Calculations on Hf3TiN4 (Pmmm) with PBEsol+SOC yield a DOS near EF (about ±0.2 eV) of 0.351 states/eV per atom. Calculations on beta1-AlCu3 (#225) with OFR2 yield a DOS near EF (about ±0.2 eV) of 0.265 states/eV per atom and a mean Fermi velocity ⟨vF⟩ of 11.79 10⁵ m/s. With DFT-LDA, we obtain for AgSnF6 (P-1) (+3% biaxial strain in the (001) plane) a DOS near EF (about ±0.2 eV) of 1.167 states/eV per atom. Calculations on GeSn6C (P3m1) with v2-sregTM yield a DOS near EF (about ±0.2 eV) of 0.331 states/eV per atom. With SCAN, we obtain for GaMg7 (#187) a DOS near EF (about ±0.2 eV) of 0.398 states/eV per atom. With r²SCAN+rVV10+SOC, we obtain for SnGe3 (I-42d) a DOS near EF (about ±0.2 eV) of 0.007 states/eV per atom. With DFT-LDA, we obtain for NbW2Ta (#12) a DOS near EF (about ±0.2 eV) of 0.744 states/eV per atom and a mean Fermi velocity ⟨vF⟩ of 6.257 10⁵ m/s. With vdW-DF3-opt2, we obtain for PbGe2Si5 (#8) a DOS near EF (about ±0.2 eV) of 0.033 states/eV per atom. Calculations on InCdWF6 (#149) with vdW-DF-cx (remark: doubtful: a missing or small moment may come from starting with too little spin, or none) yield a DOS near EF (about ±0.2 eV) of 1.346 states/eV per atom. Calculations on rock-salt titanium nitride (+2.4% shear deformation between [001] and [110]) with AM05 yield a DOS near EF (about ±0.2 eV) of 0.402 states/eV per atom, a mean Fermi velocity ⟨vF⟩ of 7.242 10⁵ m/s, a polarization-averaged intraband plasma energy of 7.873 eV, a product of resistivity and electron mean free path, averaged over directions of 5.945 10⁻¹⁶ Ω m², an E_strained − E_unstrained of 2.911 meV/atom and a shear stress τ of 4.074 GPa. Experiment gives unstrained TiN (Fm-3m) a plasma energy of 7 eV. Calculations on Sc4Co (I4/m) with MS0 yield a DOS near EF (about ±0.2 eV) of 1.098 states/eV per atom. With MS-B86bl, we obtain for BiTeSe (#12) (lattice fixed to that of SbTeSe) a DOS near EF (about ±0.2 eV) of 0.344 states/eV per atom. With AM05, we obtain for Ga4V2Zn (#139) a DOS near EF (about ±0.2 eV) of 0.485 states/eV per atom. Calculations on ZnCuIrSr (#160) (uniaxial strain ∥ [1-100]: -0.5%) with r2SCAN meta-GGA yield a DOS near EF (about ±0.2 eV) of 0.424 states/eV per atom, a mean Fermi velocity ⟨vF⟩ of 5.070 10⁵ m/s, an E_strained − E_unstrained of 0.218 meV/atom and an axial stress under uniaxial loading (tensile positive) of -0.667 GPa. With r2SCAN meta-GGA, we obtain for Ni4PdSc (#216) a DOS near EF (about ±0.2 eV) of 1.064 states/eV per atom. With DFT (PBEsol), we obtain for ZnPd2Hf (#194) a DOS near EF (about ±0.2 eV) of 0.508 states/eV per atom, a polycrystalline shear modulus in the Voigt-Reuss-Hill approximation of 48.65 GPa, an isotropic Young's modulus in the Voigt–Reuss–Hill (VRH) scheme of 132.9 GPa, a C11 of 237.9 GPa, a C12 of 138.5 GPa and a C13 of 116.9 GPa. With DFT (PBEsol), we obtain for MoZr2HfN4 (#156) a DOS near EF (about ±0.2 eV) of 0.558 states/eV per atom. Calculations on Hf2MoRu (P4/mmm) with HSEsol yield a DOS near EF (about ±0.2 eV) of 0.774 states/eV per atom and a mean Fermi velocity ⟨vF⟩ of 5.996 10⁵ m/s. Calculations on PdCaGeSi2 (#107) with r2SCAN meta-GGA yield a DOS near EF (about ±0.2 eV) of 0.283 states/eV per atom. Calculations on cadmium telluride (#194) with mTASK yield a DOS near EF (about ±0.2 eV) of 0.153 states/eV per atom and a mean Fermi velocity ⟨vF⟩ of 3.531 10⁵ m/s. With AM05, we obtain for B19 AuTi (biaxially strained by +0.5% in the (001) plane) a DOS near EF (about ±0.2 eV) of 1.108 states/eV per atom, a mean Fermi velocity ⟨vF⟩ of 2.871 10⁵ m/s, a near-EF spin polarization of 10.13 %, a maximum spin magnetic moment on a single atom of 0.403 Bohr magnetons, an E_strained − E_unstrained of 0.748 meV/atom and an average in-plane stress (tensile positive) of 1.202 GPa. Experimentally, AuTi (Pmma) has an ordered moment of 0.15 μB (for Ti, at 2 K, by neutron diffraction, on a polycrystal). Calculations on Ga5N3PAs (#44) with rev-vdW-DF2 yield a DOS near EF (about ±0.2 eV) of 0.072 states/eV per atom. With DFT-LDA, we obtain for Zn2Ir2La (#139) a DOS near EF (about ±0.2 eV) of 0.436 states/eV per atom. Calculations on Rh2MoW (#25) with AM05 yield a DOS near EF (about ±0.2 eV) of 0.757 states/eV per atom. Calculations on Au4SrAs2 (R-3m) with r2SCAN meta-GGA yield a DOS near EF (about ±0.2 eV) of 0.176 states/eV per atom. Calculations on SnCd4S3Se2 (#44) with HISS yield a DOS near EF (about ±0.2 eV) of 0.056 states/eV per atom. With HSE06 hybrid DFT, we obtain for MoZr5 (#12) (biaxially strained by +2.4% in the (001) plane) a DOS near EF (about ±0.2 eV) of 0.975 states/eV per atom, an E_strained − E_unstrained of 13.67 meV/atom and an average in-plane stress (tensile positive) of 4.045 GPa. With vdW-DF2, we obtain for Hf3NbC4 (#47) a DOS near EF (about ±0.2 eV) of 0.234 states/eV per atom. With r2SCAN meta-GGA, we obtain for Al6CuGe2 (#189) a DOS near EF (about ±0.2 eV) of 0.373 states/eV per atom. Calculations on Zr2S (#194) with HSE06 hybrid DFT yield a DOS near EF (about ±0.2 eV) of 0.261 states/eV per atom. Calculations on beta-tin (uniaxial strain ∥ [100]: +1%) with MS-B86bl yield a DOS near EF (about ±0.2 eV) of 0.465 states/eV per atom and a mean Fermi velocity ⟨vF⟩ of 12.96 10⁵ m/s. Calculations on platinum digermanide (#58) (lattice fixed to that of PtSi2) with DFT-LDA yield a DOS near EF (about ±0.2 eV) of 0.315 states/eV per atom.